{"compound": "BiTeF", "space_group": "P3m1", "method": "r²SCAN+D3(BJ)", "remark": "without LO-TO splitting", "maximum zone-center phonon frequency (no LO-TO splitting) [cm^-1]": 177}
{"compound": "CoPt2Ni", "space_group": "P2/m", "method": "r2SCAN", "lowest zone-center optical phonon frequency (negative if imaginary) [cm^-1]": 79.89}
{"compound": "SrCaYAgSe4", "space_group": "P2/m", "method": "r²SCAN+D3(BJ)-ATM", "⟨ε∞⟩": 6.141, "direction-averaged n(0)": 2.478}
{"compound": "K3O4F", "space_group": "I4/mmm", "method": "r2SCAN", "density of states within about 0.2 eV of the Fermi energy [states/eV per atom]": 1.274}
{"compound": "NiIr2Ti3Si3", "space_group": "P-62m", "method": "LDA", "remark": "doubtful: it includes the strain energy of another functional's geometry", "E_form [eV atom⁻¹]": -0.83}
{"compound": "KSbSe2", "space_group": "C2/c", "method": "PBEsol", "me* [m₀]": 0.39}
{"compound": "V2NSb", "space_group": "P63/mmc", "method": "HSE06", "density of states within about 0.2 eV of the Fermi energy [states/eV per atom]": 0.664}
{"compound": "MgGeO3", "space_group": "C2/m", "experimental value": "MgGeO3 (C2/c): volume 10.88 Å³/atom (293 K, diffraction)", "method": "PET-OMAD-S (machine-learned potential)", "average volume per atom [Å³ per atom]": 10.9}